{"formula": "NaYSe2", "sg": "C2/m", "xc": "HSE06 hybrid DFT", "calculated least direct gap [eV]": 1.90}
{"formula": "uranium dioxide", "sg": "Fm-3m, cubic", "xc": "HSE06 hybrid DFT", "formation energy [eV/atom]": -3.8, "measured": "formation enthalpy -1085 kJ/mol, or -3.748 eV/atom (cubic, 298 K)"}
{"formula": "YbOsB4", "sg": "Cmmm, orthorhombic", "xc": "r2SCAN meta-GGA", "bulk modulus [GPa]": 235}
{"formula": "K4ZnP2", "sg": "R-3m, rhombohedral", "xc": "r²SCAN+rVV10", "density [g/cm³]": 2.01, "energy above competing phases [meV/atom]": -60, "cohesive energy [eV/atom]": 2.30}
{"formula": "niobium phosphide", "sg": "P6_3/mmc, hexagonal", "case": "without spin polarization", "xc": "DFT (PBE)", "density [g/cm³]": 6.43, "cohesive energy [eV/atom]": 6.21, "states at Fermi level [per eV per atom]": 0.49, "measured": "NbP (α): density 6.4 g/cm³ (X-ray)"}
{"formula": "α-manganese sulfate", "xc": "r²SCAN+U", "volume [Å³/atom]": 12, "measured": "volume 12.09 Å³/atom (diffraction)"}
{"formula": "RbWCl4", "sg": "P4/mmm, tetragonal", "xc": "r²SCAN+U+rVV10", "density [g/cm³]": 3.60}
{"formula": "alpha-LiAlGeO4", "xc": "r2SCAN meta-GGA", "magnetic moment [μB/atom]": 0.0}
{"formula": "Ra4PbTe5", "sg": "I4/mmm, tetragonal", "xc": "r²SCAN+rVV10", "density [g/cm³]": 6.51, "energy above competing phases [meV/atom]": 45, "cohesive energy [eV/atom]": 3.88}
{"formula": "Tl2Hg3Se3S", "sg": "P-1, triclinic", "xc": "HSE06+D3", "calculated band gap [eV]": 1.7}
{"formula": "NbFeP", "sg": "Pnma", "xc": "r2SCAN meta-GGA", "density [g/cm³]": 7.91, "energy above competing phases [meV/atom]": -49, "cohesive energy [eV/atom]": 5.61, "states at Fermi level [per eV per atom]": 0.26}
{"formula": "LaRhTe", "sg": "F-43m, cubic", "xc": "r2SCAN meta-GGA", "bulk modulus [GPa]": 92}